Calculated properties

Crystal	Space group	Case	Functional	Remark	Result	experiment
CoAl7	C2/m	-	PET-OMat-S (machine-learned potential)	-	ΔE_f -0.08 eV per atom	-
ordered Sn0.5Si0.5O2	P21, monoclinic	-	PBE+D3(BJ)	-	ΔE_f -2.10 eV per atom	-
ordered Sn0.625Ge0.125Si0.25	Cm, monoclinic	-	GFN1-xTB (tight binding)	-	polycrystalline P-wave velocity 4.056 km/s; transverse sound velocity v_t of the polycrystalline aggregate 1.927 km/s; Θ_D (elastic) 209.8 K	-
TaW5	P2/m	(100) surface, 8.2 Å film	DFT (LDA)	-	electronic density of states near the Fermi level (within about 0.2 eV) 0.836 states/eV per atom	-
orthorhombic perovskite magnesium metagermanate	-	(001) face, 5.0 Å film	DFT-r2SCAN	-	⟨d_NN⟩ 1.860 Å; slab thickness between the outermost nuclei 4.152 Å; shortest interatomic contact 1.754 Å	-
SbAlSe3	P3m1, trigonal	-	PBE+D3(BJ)	-	B_0 34 GPa	-
In2AlNSb2	P3m1	-	DFT-PBEsol	-	volume 25.6 Å3/atom	-
B20 nickel monosilicide	-	-	SevenNet-0 (machine-learned potential)	-	volume 11.5 Å3/atom	NiSi (Pnma): volume = 12.10 Å³/atom (diffraction)
KAlMo2O8	P-3m1	(10-10) surface, 4.9 Å film	HSE06@PBE	-	ionization potential (IP) 7.48 eV	-
Ni2ThGe2	I4/mmm, tetragonal	Ga_Ge, under +0.75% of biaxial strain in the (001) plane (on the ordered crystal's own axes), 1 in 10	PET-OMat-S (machine-learned potential)	-	substitutional energy 0.37 eV	-
rutile titanium dioxide	-	(110) face, 13.0 Å film	PET-OMat-S (machine-learned potential)	-	surface formation energy 0.34 J/m2	TiO2 (rutile, P42/mnm): mean surface energy = 2.2 J/m² (calorimetry)
NbTiCN	P4/mmm, tetragonal	(110) face, 6.6 Å film	DFT-PBE	-	surface formation energy 1.32 J/m2	-
L10 PdPt	P4/mmm	-	DFT-PBE	-	volume 15.4 Å3/atom	-
ordered Hf0.8Zr0.2Se2	C2/m, monoclinic	2D form, 1 layer	DFT-r2SCAN	-	E_vac − E_CBM 4.97 eV	-
BiTi2LaO6	Pmm2, orthorhombic	-	DFT-PBEsol	-	largest local spin magnetic moment μ_spin 0.142 μB	-
Ti2PdZn	P4/mmm	(110) surface, 6.8 Å film	DFT-PBEsol	-	surface formation energy 1.89 J/m2	-
NbHfN2	P-6m2, hexagonal	-	PET-OMat-S (machine-learned potential)	-	lowest zone-centre optic mode frequency (negative when imaginary) 139.5 cm⁻¹	-
In4AlGaP4As2	P2	neutral Ga-on-In antisite (site 1 of 2), 24-atom cell	DFT-PBEsol	-	average outward displacement of the defect's nearest neighbors -0.130 Å; maximum change in position of a host atom 0.141 Å	-
WPtCu2O6	R-3, rhombohedral	neutral V_Cu, 40-atom cell	DFT-PBEsol	-	average outward displacement of the defect's nearest neighbors 0.097 Å; maximum change in position of a host atom 0.099 Å	-
ordered W0.5Mo0.5Si2	Cmmm, orthorhombic	(100) face, 6.8 Å film	DFT-PBEsol	-	work function φ 4.35 eV	-
CoIn	Pm-3m, cubic	(110) face, 8.7 Å film	DFT-PBEsol	-	surface formation energy 1.36 J/m2	-
GaIn3TeSe3	P3m1, trigonal	Br_Te, 1 in 4	PBE+D4	doubtful: it includes the strain energy of another functional's geometry	substitutional energy -0.34 eV	-
SnSSe	-	sheet	HSE06@PBE	-	calculated largest energy gap near the Fermi level 1.510 eV; calculated energy of the lowest unoccupied state relative to the highest occupied state 1.510 eV	-
Ti2Se2STe	P3m1, trigonal	-	PBE+D3(BJ)	-	electronic density of states near the Fermi level (within about 0.4 eV) 0.610 states/eV per atom; mixing energy relative to Ti2Se3Te and Ti2S3Te in the P3m1 structure 3.622 meV/atom	-